{"formula": "1T-tantalum(IV) telluride", "sg": "P3̄m1, No. 164", "xc": "r2SCAN+D3(BJ)", "volume [Å³/atom]": 27.2, "observed": "TaTe2 (C2/m): volume 26.32 Å³/atom (diffraction)"}